First-principles data

monoclinic lutetium pyrosilicate (Lu2Si2O7) [C2/m, #12], (001)-plane biaxial strain: +3% / HSE06@PBE / theoretical bandgap energy: 6.18 eV; vs experiment: unstrained Lu2Si2O7 (C2/m): optical gap = 7.15 eV (10 K, exciton peak in synchrotron VUV luminescence excitation)
monoclinic Cu6SnMoS8 [Pm, #6], (001)-plane biaxial strain: +1% / rev-vdW-DF2 (remark: doubtful: the gap is so narrow that the bands may be crossed or inverted) / theoretical bandgap energy: 0.11 eV